DFT results

Crystal, Space group, Case, Functional, Remark, Result, measured
Pb, Fm-3m, -, r2SCAN+rVV10, -, volume 30.7 Å³ per atom, volume = 30.32 Å³/atom (diffraction)
AlCo2Ge2, P-3m1, -2% biaxial strain parallel to (0001), DFT-PBEsol, -, "density of states within about 0.2 eV of the Fermi level 0.356 states/eV per atom; energy relative to the unstrained cell 9.269 meV/atom; mean in-plane stress, positive in tension -5.684 GPa", -
ZrV2CN2, Imm2, -, hybrid DFT (HSE06), -, calculated band gap 0.00 eV, -
CaAs2, C2/m, -, HLE17, -, calculated band gap 0.00 eV, -
ordered CdSe0.5S0.5, P-4m2, -, DFT (r2SCAN), -, highest zone-centre vibration of the computed cell 270.1 cm⁻¹; energy of mixing from CdS and CdSe in the F-43m structure 5.674 meV/atom, -
YZn3, Pm-3m, -, DFT (r2SCAN), without LO-TO splitting, highest zone-center phonon frequency 192 cm⁻¹, -
SnFBr, C2/m, -, DD-PBE0, -, calculated smallest direct gap 3.507 eV, -
NaCl2, C2/m, -, PET-OMAD-S (machine-learned potential), -, lowest optical phonon at the zone centre (negative if imaginary) 51.84 cm⁻¹, -
Mg2CdZnO4, P-4m2, at 2 GPa, DFT (r2SCAN), -, volume 12.7 Å³ per atom, -
Sn4SrSe3S2, Immm, -, PET-OMAD-S (machine-learned potential), doubtful: the cell and its end members may not have kept one structure, energy of mixing from SrSn4Se5 and SrSn4S5 in the Immm structure -1.524 meV/atom, -
YCa2Ba, P4/mmm, -, MACE-MPA-0 (machine-learned potential), doubtful: it relaxed to a cell whose proportions differ from the given one's by over 8%, formation energy 0.10 eV per atom, -
PbZnBeTe3, Cc, lattice fixed to that of BeZnCdTe3, SCAN+rVV10, -, calculated band gap 0.58 eV, -